Within PBE+D3(BJ), Al₄SSe₃ [P3m1] is found to have a C13 of 9.66 GPa, a C33 of 37.40 GPa and a C44 of 8.57 GPa.

Within PBE, MgSe₂Zn [P6₃mc] is found to have a C13 of 31.13 GPa, a C33 of 92.43 GPa and a C44 of 16.72 GPa.

Within r²SCAN+D3(BJ), 1T-SSeTi is found to have a C13 of 11.83 GPa, a C33 of 45.35 GPa, a C44 of 14.33 GPa and a Hill-averaged Poisson ratio of 0.218.

Within PBE, Sc2LaAlO6 [R3] is found to have a C13 of 93.28 GPa, a C33 of 228.8 GPa, a C44 of 54.87 GPa, a Hill-averaged Poisson ratio of 0.318, a polycrystalline P-wave velocity of 7.080 km s⁻¹ and a polycrystalline transverse sound velocity of 3.661 km s⁻¹.

Within r2SCAN, Ti [P6/mmm] is found to have a C13 of 54.20 GPa, a C33 of 273.8 GPa, a C44 of 65.00 GPa, a Hill-averaged Poisson ratio of 0.253, a polycrystalline P-wave velocity of 6.792 km s⁻¹ and a polycrystalline transverse sound velocity of 3.904 km s⁻¹. Experimentally, it has a C13 of 60.8 GPa (300 K, measured polycrystal stiffness), a C33 of 228.4 GPa (300 K, measured polycrystal stiffness) and a C44 of 70.5 GPa (300 K, measured polycrystal stiffness). Experimentally, Ti (P63/mmc) has a Poisson's ratio of 0.345 (polycrystal), a longitudinal speed of sound of 6.16 km/s and a transverse speed of sound of 3.12 km/s (at room temperature).

Within PBEsol, δ-WN [P-6m2] is found to have a C13 of 283.8 GPa, a C33 of 752.6 GPa, a C44 of 127.6 GPa, a Hill-averaged Poisson ratio of 0.305, a polycrystalline P-wave velocity of 6.317 km s⁻¹ and a polycrystalline transverse sound velocity of 3.343 km s⁻¹.

Within PBEsol, Sc2GaAlO6 [P-6m2] is found to have a C13 of 144.4 GPa, a C33 of 296.1 GPa, a C44 of 118.2 GPa, a Hill-averaged Poisson ratio of 0.296, a polycrystalline P-wave velocity of 8.624 km s⁻¹ and a polycrystalline transverse sound velocity of 4.642 km s⁻¹.

Within r2SCAN, dhcp Al is found to have a C13 of 63.05 GPa, a C33 of 137.4 GPa, a C44 of 34.33 GPa, a Hill-averaged Poisson ratio of 0.314, a polycrystalline P-wave velocity of 7.156 km s⁻¹ and a polycrystalline transverse sound velocity of 3.723 km s⁻¹. As measured, Al (Fm-3m) has a Poisson's ratio of 0.34 (bulk) and a longitudinal speed of sound of 6300 m/s (293 K). As measured, Al (fcc, Fm-3m) has a transverse speed of sound of 3100 m/s, or 3.1 km/s (293 K).

Within PBE+D3(BJ), InGa3Se2S2 [P3m1] is found to have a C13 of 10.52 GPa, a C33 of 37.99 GPa and a C44 of 9.36 GPa.

Al₂Ir [P4/mmm] was studied in PBEsol, where its C13 equals 84.63 GPa, its C33 equals 406.5 GPa and its C44 equals 63.76 GPa.

Within r2SCAN, CdZrO3 [R3c] is found to have a C13 of 124.3 GPa, a C33 of 215.7 GPa, a C44 of 73.84 GPa, a Hill-averaged Poisson ratio of 0.322, a polycrystalline P-wave velocity of 6.514 km s⁻¹ and a polycrystalline transverse sound velocity of 3.336 km s⁻¹.

Within PBE+D3, hexagonal CdSe is found to have a C13 of 36.50 GPa, a C33 of 77.42 GPa, a C44 of 11.28 GPa, a Hill-averaged Poisson ratio of 0.379, a polycrystalline P-wave velocity of 3.476 km s⁻¹ and a polycrystalline transverse sound velocity of 1.535 km s⁻¹. In the lab, it shows a C13 of 38.9 GPa (hexagonal, single crystal, 298 K), a C33 of 83.55 GPa (hexagonal, single crystal, 298 K), a C44 of 13.17 GPa (hexagonal, single crystal, constant electric field), a Poisson's ratio of 0.38 (polycrystal, 295 K, from pulse-echo speeds of sound), a longitudinal speed of sound of 3.63 km/s and a transverse speed of sound of 1.54 km/s (single crystal, 300 K, piezoelectrically active shear mode).